crystal & symmetry & functional & enthalpy of formation [eV atom⁻¹] & experimental value \\
\hline
CoNb2O6 & Pbcn & r2SCAN0 & -2.75 & - \\
cesium thiocyanate & Pnma & HSE06+D3 & -0.52 & formation enthalpy = -50 kcal/mol (298 K, thiocyanate) \\
AuCu3-type Pt$_{3}$Tm & - & vdW-DF-cx & -1.10 & formation enthalpy = -364.4 kJ/mol (powder, direct synthesis calorimetry) \\
stolzite (lead tungstate) & - & PET-MAD (a learned potential that was trained on r2SCAN), at its own relaxed structure and not DFT's & -2.09 & formation enthalpy = -1.938 eV/atom (stolzite) \\
B2 RhSc & Pm$\bar{3}$m & SCAN & -1.16 & formation enthalpy = -189 kJ/mol \\
cadmium indium sulfide & Fd$\bar{3}$m & HSE06 & -0.73 & - \\
Zn2SiO4 & R-3 & MS2 & -2.04 & formation enthalpy = -1636.5 kJ/mol (willemite, 298 K) \\
AsS$_{4}$Tl$_{3}$ & Pnma & r2SCAN+rVV10 & -0.38 & - \\
chalcopyrite zinc germanium arsenide & - & r2SCAN & -0.23 & formation enthalpy = -73.2 kJ/mol \\
Cu$_{3}$LiS$_{4}$Ti & P$\bar{4}$3m & B3LYP & -1.05 & - \\
scheelite-type calcium molybdate & - & BLYP & -2.72 & formation enthalpy = -1546 kJ/mol (tetragonal, 298 K) \\
orthorhombic beryllium silicon nitride & Pna2$_{1}$ & revTPSS & -1.28 & - \\
Cu$_{2}$La & P6/mmm & rev-vdW-DF2 & -0.24 & - \\
braunite (Mn$_{7}$O$_{12}$Si) & - & optB88-vdW & -2.04 & formation enthalpy = -4260 kJ/mol (braunite, 298.15 K) \\
AuLa & Pnma & HSE06 & -0.84 & - \\
orthoferrite SmFeO3 & Pnma & r2SCAN & -2.79 & formation enthalpy = -1367 kJ/mol (compiled experimental thermochemistry) \\